When Ga4As3P in Cm (-1% biaxial strain parallel to (001)) is calculated with r²SCAN+D3(BJ), the atomic volume is 21.7 Å³/atom.
When tungsten molybdenum sulfide (WMoS6) in P4/mmm is calculated with PET-OMAD-S (machine-learned potential), the G_VRH is 33.96 GPa, the Young's modulus (Voigt–Reuss–Hill average) is 91.18 GPa, the stiffness matrix element C11 is 216.1 GPa, the stiffness matrix element C12 is 37.00 GPa, the stiffness matrix element C13 is 37.49 GPa and the stiffness matrix element C33 is 211.0 GPa.
In experiments on In0.75Ga0.25As (alloy, F-43m), the band gap is 0.57 eV (12 K, band-to-band photoluminescence peak). When luzonite-type In3GaAs4 in P-43m is calculated with HSE06, the calculated direct band gap is 0.580 eV.
When lithium zirconium molybdenum oxide (Li2ZrMoO6) in R3 is calculated with HSE06@PBE, the calculated bandgap is 4.46 eV.
When CSi3O8 in C2/m is calculated with MACE-MPA-0 (machine-learned potential), the atomic volume is 8.1 Å³/atom.
When SnSiCO6 in P2 is calculated with SevenNet-0+D3(BJ) (machine-learned potential), the atomic volume is 13.5 Å³/atom.
We ran PBEsol on ThCN in C2/m (+2% biaxial strain parallel to (100)) and found that its strain energy E_s is 4.140 meV per atom and its mean in-plane normal stress in the tension-positive convention is 2.514 GPa.
When tantalum iron boride (TaFe2B4) in Immm is calculated with PET-OMat-S (machine-learned potential) (remark: without LO-TO splitting), the maximum zone-center phonon frequency (no LO-TO splitting) is 810 cm^-1.
When cadmium indium aluminum oxide (Cd2InAl3O8) in Cm is calculated with AM05 (remark: doubtful: it includes the strain energy of another functional's geometry), the formation energy from the elements is -2.02 eV per atom.
When VNb2CN2 in I4mm is calculated with MACE-MPA-0 (machine-learned potential), the atomic volume is 10.5 Å³/atom.
We ran MACE-MPA-0 (machine-learned potential) on InAl3O6 in R3 and found that its lowest ω_opt(Γ) (< 0 if imaginary) is 167.7 cm^-1.
We ran PBEsol on MnFeSn in P63/mmc and found that its atomic volume is 14.2 Å³/atom.
We ran PBEsol0 on CdTiO2Cl2 in Pmm2 and found that its calculated direct band gap is 4.129 eV.
When bismuth scandium nitride (BiScN2) in C2/m is calculated with r²SCAN, the calculated direct band gap is 1.018 eV.
We ran LDA on nickel phosphorus trisulfide in C2/m (+1.5% biaxial strain parallel to (001)) and found that its magnetic moment is 0.00 μ_B/atom.
We ran PBEsol on TiCuNiAl in P4mm and found that its density of electronic states g(E) within roughly 0.2 eV on either side of the Fermi level is 0.838 states/eV per atom, its average Fermi velocity is 3.370 10⁵ m/s, its ħω_p (directional average) is 5.010 eV, its in-plane Drude plasma frequency is 5.427 eV, its c-axis Drude plasma frequency is 4.051 eV and its ρ_0λ averaged over transport directions is 8.525 10⁻¹⁶ Ω m².
When TiCr3Al2C2 in P3m1 (+2.4% uniaxial strain along [11-20], other dimensions held) is calculated with LDA, the density of electronic states g(E) within roughly 0.2 eV on either side of the Fermi level is 0.620 states/eV per atom.
When indium gallium phosphide (InGa2P3) in P3m1 (+1% biaxial strain parallel to (0001)) is calculated with GW (G0W0@LDA), the calculated bandgap is 1.58 eV.
We ran PBEsol on iron aluminate spinel (+1.5% biaxial strain parallel to (001)) and found that its largest atomic spin magnetic moment is 3.459 Bohr magnetons, its strain energy E_s is 2.896 meV per atom and its mean in-plane normal stress in the tension-positive convention is 3.371 GPa.
We ran WC on PbRuPAs in P3m1 and found that its formation energy from the elements is 0.10 eV per atom.
When FeCo3 in P4/mmm (+2% biaxial strain in the (100) plane, other dimensions held) is calculated with PBE, the average nearest-neighbor distance ⟨d_NN⟩ is 2.508 Å, the shortest bond length from Fe to its first coordination sphere is 2.509 Å and the maximum first-shell bond length around iron is 2.600 Å.
We ran PET-OMAD-S (machine-learned potential) on a free-standing 2D crystal of platinum ditelluride (under an in-plane biaxial strain of +4%) (remark: without LO-TO splitting) and found that its maximum zone-center phonon frequency (no LO-TO splitting) is 171 cm^-1.
We ran rev-vdW-DF2 on InGa3Se3S in P3m1 and found that its effective mass of electrons is 0.11 m_e.
We ran optB88-vdW on CsCl-type ruthenium monosilicide (+2% biaxial strain parallel to (001), zero out-of-plane strain) and found that its density of electronic states g(E) within roughly 0.2 eV on either side of the Fermi level is 0.161 states/eV per atom, its average Fermi velocity is 8.248 10⁵ m/s, its strain energy E_s is 18.03 meV per atom and its mean in-plane normal stress in the tension-positive convention is 10.64 GPa.